Crystal & Space group & Functional & Mean atomic volume [Å3/atom] & measured \\
\hline
ThMnSiN & P4/nmm & r²SCAN & 18 & - \\
La$_{4}$NiMn$_{3}$O$_{12}$ & P-1 & r2SCAN+rVV10 & 12 & - \\
RbLuO2 & R-3m & r2SCAN+rVV10 & 16 & volume 15.98 Å³/atom (diffraction) \\
CsPaO3 & Pm-3m & r2SCAN+rVV10 & 17 & - \\